Calculated properties

According to PBE0, Al substituting for Ni in NiO (space group R-3m) (1 in 14) (remark: doubtful: the moment doesn't fit the electron count, so bands are partly filled on this k-mesh) has a calculated largest gap near EF of 4.350 eV, a calculated energy separation between the highest filled and lowest empty states of 0.000 eV, a total spin magnetic moment of the cell of 1.75 μB and a maximum site-projected spin moment of 1.629 μB. Experiment gives undoped NiO (R-3m) a band gap of 3.5 eV (4 K, optical reflectivity).

According to B3LYP, Sc₂O₂S (scandium oxysulfide) (space group P6₃/mmc) has a calculated largest gap near EF of 3.587 eV and a calculated energy separation between the highest filled and lowest empty states of 3.587 eV.

According to HSEsol, Ge₂Sc₂Te₅ (space group P3̄m1) has a calculated largest gap near EF of 1.107 eV and a calculated energy separation between the highest filled and lowest empty states of 1.107 eV.

At the LDA level, substitutional titanium on the vanadium site (Ti_V) in CoSiV (space group F4̄3m) (doped with 25% titanium) shows a calculated largest gap near EF of 0.453 eV and a calculated energy separation between the highest filled and lowest empty states of 0.000 eV.

At the PBE+D4 level, Al8P3As5 (space group Cm) shows a calculated largest gap near EF of 1.473 eV and a calculated energy separation between the highest filled and lowest empty states of 1.473 eV.

At the rev-vdW-DF2 level, neutral antisite indium on the scandium sublattice (InSc) (site 2 of 2) in InN₅Sc₄ (space group R3̄m) (supercell size: 30 atoms) shows a calculated largest gap near EF of 0.666 eV and a calculated energy separation between the highest filled and lowest empty states of 0.666 eV.

According to HSE06@PBE, GeO (germanium monoxide) (space group P4/nmm) has a calculated largest gap near EF of 1.516 eV and a calculated energy separation between the highest filled and lowest empty states of 1.516 eV.

At the HSE06@PBE level, Bi substituting for Sn in SnSiO4 (space group C2221) (1 in 4) shows a calculated largest gap near EF of 2.042 eV, a calculated energy separation between the highest filled and lowest empty states of 1.499 eV, a total spin magnetic moment of the cell of 1 μB and a maximum site-projected spin moment of 0.172 μB.

At the r2SCAN0 level, CsPbBr3 (space group I4/mcm) shows a calculated largest gap near EF of 3.575 eV and a calculated energy separation between the highest filled and lowest empty states of 3.575 eV.

At the PBE0@PBE level, a neutral missing sulfur atom (VS) (next to 3 Mo) in MoS₄W (space group P6̄m2) (supercell size: 24 atoms) shows a calculated largest gap near EF of 1.307 eV and a calculated energy separation between the highest filled and lowest empty states of 1.307 eV. In experiments on undoped MoS4W (alloy, P63/mmc), the band gap is 1.4 eV (photoluminescence at ambient conditions).

At the HSE06@PBE level, Mg3ZnS4 (space group Cmmm) shows a calculated largest gap near EF of 2.280 eV and a calculated energy separation between the highest filled and lowest empty states of 2.280 eV.

At the vdW-DF-C09 level, substitutional niobium on the tungsten site (NbW) in MoS₂Se₂W (space group P3̄m1) (substituted fraction x = 1/6) (remark: doubtful) shows a calculated largest gap near EF of 0.475 eV. Measurements on MoS2Se2W (alloy, P63/mmc) find an optical gap of 1.74 eV (nanostructure, UV-Vis absorbance).

According to PBE, substitutional nitrogen on the carbon site (NC) (next to 1 Si and 3 Ti) in C₂SiTi (space group P6₃mc) (substituted fraction x = 1/16) has a calculated largest gap near EF of 0.883 eV and a calculated energy separation between the highest filled and lowest empty states of 0.000 eV.

At the HSE06 level, substitutional arsenic on the sulfur site (AsS) (site 3 of 3) in a sheet of Hf₄S₁₀Zr (doped with 5% arsenic) (remark: doubtful: the cells may be in different spin or electronic states, so their differences needn't come from the stated change) shows a calculated largest gap near EF of 1.148 eV.

According to HSE06, a neutral Te vacancy (site 5 of 5) in Bi3SbSTe5 (space group P1) (30-atom cell) has a calculated largest gap near EF of 0.539 eV and a calculated energy separation between the highest filled and lowest empty states of 0.539 eV.

According to PBEsol, AlGaB4N6 (space group Pm) has a calculated largest gap near EF of 2.605 eV and a calculated energy separation between the highest filled and lowest empty states of 2.605 eV.

According to PBE, GeSi (space group Cm) has a calculated largest gap near EF of 0.560 eV and a calculated energy separation between the highest filled and lowest empty states of 0.560 eV. Measurements on Si0.5Ge0.5 (alloy, amorphous) find an optical gap of 1.45 eV (film, hydrogenated a-Si,Ge:H, about 50 at.% Ge, glow discharge, Tauc plot).

According to PBE, a neutral missing carbon atom (VC) (next to 2 Si and 2 Sn) in C₅Si₄Sn (space group Imm2) (supercell size: 30 atoms) (remark: doubtful: the moment doesn't fit the electron count, so bands are partly filled on this k-mesh) has a calculated largest gap near EF of 1.185 eV and a calculated energy separation between the highest filled and lowest empty states of 0.000 eV.

According to r2SCAN0+D4, fluorite calcium fluoride has a calculated largest gap near EF of 10.60 eV and a calculated energy separation between the highest filled and lowest empty states of 10.60 eV. As measured, CaF2 (Fm-3m) has an optical gap of 11.11 eV (single crystal, synchrotron normal-incidence reflectance).

According to PBE0, cubic barium zirconate has a calculated largest gap near EF of 5.409 eV and a calculated energy separation between the highest filled and lowest empty states of 5.409 eV. In experiments on it, the band gap is 5.0 eV (perovskite, powder, optical spectroscopy).

According to HSE06, ScAlO₃ (scandium aluminate) (space group R3c) has a calculated largest gap near EF of 6.611 eV and a calculated energy separation between the highest filled and lowest empty states of 6.611 eV.

According to PBE, a neutral missing bromine atom (VBr) in a sheet of BrGe₂P (32-atom simulation cell, biaxially strained in-plane by +2%) (remark: doubtful: the moment doesn't fit the electron count, so bands are partly filled on this k-mesh) has a calculated largest gap near EF of 0.425 eV and a calculated energy separation between the highest filled and lowest empty states of 0.000 eV.

At the HSE06 level, AlP (space group Imm2) (under -1% of biaxial strain in the (110) plane) shows a calculated largest gap near EF of 2.160 eV and a calculated energy separation between the highest filled and lowest empty states of 2.160 eV. In the lab, unstrained AlP (phase not stated) shows a band gap of 2.45 eV (approximate).

According to PBE, Cd₂SSe (space group P3m1) has a calculated largest gap near EF of 0.646 eV and a calculated energy separation between the highest filled and lowest empty states of 0.646 eV.

At the HSE06 level, a neutral Al vacancy (next to 4 As) in Al4PAs3 (space group Amm2) (64-atom cell) shows a calculated largest gap near EF of 0.997 eV, a calculated energy separation between the highest filled and lowest empty states of 0.605 eV and a maximum site-projected spin moment of 0.268 μB.

At the TPSS level, substitutional arsenic on the sulfur site (AsS) (site 2 of 3) in HfS₃SeSn (space group P3m1) (substituted fraction x = 1/12) shows a calculated largest gap near EF of 0.281 eV and a calculated energy separation between the highest filled and lowest empty states of 0.000 eV.

At the PBE level, AlAuO₇V₂ (space group C2) shows a calculated largest gap near EF of 1.618 eV and a calculated energy separation between the highest filled and lowest empty states of 1.618 eV.

At the HSE06 level, a neutral nitrogen self-interstitial (Nᵢ) in Mg₃N₈Si₄Zn (space group P1) (supercell size: 32 atoms) (remark: doubtful) shows a calculated largest gap near EF of 2.194 eV.

According to PBEsol, a neutral missing strontium atom (VSr) in orthorhombic perovskite strontium hafnate (space group Pnma) (supercell size: 40 atoms) has a calculated largest gap near EF of 4.131 eV and a calculated energy separation between the highest filled and lowest empty states of 0.000 eV. Experimentally, SrHfO3 (Pnma) has a band gap of 6.1 eV (film, spectroscopic ellipsometry).

According to r2SCAN+D4, a neutral O vacancy in Si2N2O (space group Cmc21) (30-atom cell) has a calculated largest gap near EF of 4.843 eV and a calculated energy separation between the highest filled and lowest empty states of 4.843 eV.

According to r2SCAN+D4, a neutral missing oxygen atom (VO) in BrKO₃ (space group R3m) (supercell size: 45 atoms) has a calculated largest gap near EF of 2.929 eV and a calculated energy separation between the highest filled and lowest empty states of 2.929 eV.

According to PBE+D3(BJ), substitutional oxygen on the nitrogen site (ON) in AlBNP (space group P6̄m2) (substituted fraction x = 1/12) has a calculated largest gap near EF of 0.757 eV and a calculated energy separation between the highest filled and lowest empty states of 0.000 eV.